Calculated properties

Ag-Cu-In compound Ag2CuIn3 [P3m1] by r2SCAN → cell parameter a 3.212 Å, lattice parameter c 13.52 Å, crystallographic density Dx 8.575 g/cc, mean nearest-neighbor separation 2.822 Å
gold sulfide (AuS) [P2_1/c] by r²SCAN+D3(BJ) → cell parameter a 6.398 Å, unit-cell edge length b 4.299 Å, lattice parameter c 6.437 Å, crystallographic density Dx 9.388 g/cc, mean nearest-neighbor separation 2.327 Å, conventional unit cell angle β 113.7 °
C13H10N4O5 [C2] by r²SCAN+D3(BJ) → cell parameter a 20.42 Å, unit-cell edge length b 4.722 Å, lattice parameter c 6.635 Å, crystallographic density Dx 1.648 g/cc, mean nearest-neighbor separation 1.148 Å, conventional unit cell angle β 107.8 ° [lab value: a = 20.95, b = 4.712, c = 6.715 Å (single crystal, single-crystal X-ray diffraction, on the paper's own axes)]
zirconium indium sulfide (Zr3In2S6) [C2/m] by r2SCAN → cell parameter a 6.291 Å, unit-cell edge length b 10.89 Å, lattice parameter c 7.939 Å, crystallographic density Dx 4.402 g/cc, mean nearest-neighbor separation 2.680 Å, conventional unit cell angle β 105.3 °
Ca-Rh-Zn compound Ca2Rh3Zn [R-3m] by PBEsol → cell parameter a 5.384 Å, lattice parameter c 12.42 Å, crystallographic density Dx 7.260 g/cc, mean nearest-neighbor separation 2.733 Å
1T-NbTe2, uniaxially strained by -1.6% along [11-20] by r²SCAN+D3(BJ) → cell parameter a 3.683 Å, lattice parameter c 6.896 Å, crystallographic density Dx 7.207 g/cc, mean nearest-neighbor separation 2.790 Å, minimum first-shell coordination distance d_min of Nb 2.790 Å, maximum distance from Nb to its first-shell neighbors 2.799 Å [lab value: NbTe2 (P-3m1): a = 3.66 Å (nanostructure); unstrained NbTe2 (C2/m): density 7.6 g/cm³]
Ta-Ti-W-Co compound Ta2TiWCo8 [P-4m2], 6 GPa by r2SCAN → cell parameter a 4.708 Å, lattice parameter c 6.649 Å, crystallographic density Dx 12.00 g/cc, mean nearest-neighbor separation 2.472 Å, minimum first-shell coordination distance d_min of Co 2.341 Å, maximum distance from Co to its first-shell neighbors 2.367 Å
In8As7Sb [I-42m] by r2SCAN → cell parameter a 6.170 Å, lattice parameter c 24.63 Å, crystallographic density Dx 5.542 g/cc, mean nearest-neighbor separation 2.658 Å
ordered PbS0.625Se0.375 [Cm], ordered Cm structure with 42% unlike-atom pairs by r2SCAN → cell parameter a 18.66 Å, unit-cell edge length b 4.279 Å, lattice parameter c 14.20 Å, crystallographic density Dx 7.698 g/cc, mean nearest-neighbor separation 2.993 Å, conventional unit cell angle β 128.5 °
In3GaNAs3 [R3m], 8 GPa by r2SCAN → cell parameter a 3.913 Å, lattice parameter c 39.47 Å, crystallographic density Dx 6.213 g/cc, mean nearest-neighbor separation 2.365 Å, minimum first-shell coordination distance d_min of In 2.120 Å, maximum distance from In to its first-shell neighbors 2.527 Å
Co-Sn compound CoSn2 [I4/mcm] by r2SCAN → cell parameter a 6.314 Å, lattice parameter c 5.432 Å, crystallographic density Dx 9.088 g/cc, mean nearest-neighbor separation 2.716 Å, minimum first-shell coordination distance d_min of Co 2.716 Å, maximum distance from Co to its first-shell neighbors 2.716 Å [lab value: a = 6.361, c = 5.45 Å (tetragonal)]
Bi3As5Te6 [Pm], +2% biaxial strain in the (001) plane by r2SCAN → cell parameter a 7.366 Å, unit-cell edge length b 4.267 Å, lattice parameter c 14.01 Å, crystallographic density Dx 6.798 g/cc, mean nearest-neighbor separation 2.788 Å, minimum first-shell coordination distance d_min of Bi 2.807 Å
hafnium cobalt germanide (HfCoGe) [Pnma] by r2SCAN → cell parameter a 6.446 Å, unit-cell edge length b 3.887 Å, lattice parameter c 7.126 Å, crystallographic density Dx 11.53 g/cc, mean nearest-neighbor separation 2.487 Å, minimum first-shell coordination distance d_min of Co 2.374 Å
iron nickel boride (Fe2NiB) [I-4] by r2SCAN → cell parameter a 8.541 Å, lattice parameter c 4.234 Å, crystallographic density Dx 7.793 g/cc, mean nearest-neighbor separation 2.129 Å, minimum first-shell coordination distance d_min of Ni 2.112 Å, maximum distance from Ni to its first-shell neighbors 2.708 Å
ordered Cd0.2Hg0.2Zn0.6Se [Imm2] by r2SCAN → cell parameter a 4.123 Å, unit-cell edge length b 4.123 Å, lattice parameter c 29.63 Å, crystallographic density Dx 5.961 g/cc, mean nearest-neighbor separation 2.504 Å, minimum first-shell coordination distance d_min of Cd 2.638 Å
Co3BSn [Pm-3m] by r2SCAN → cell parameter a 3.831 Å, crystallographic density Dx 9.048 g/cc, mean nearest-neighbor separation 2.074 Å, minimum first-shell coordination distance d_min of B 1.915 Å, maximum distance from B to its first-shell neighbors 1.915 Å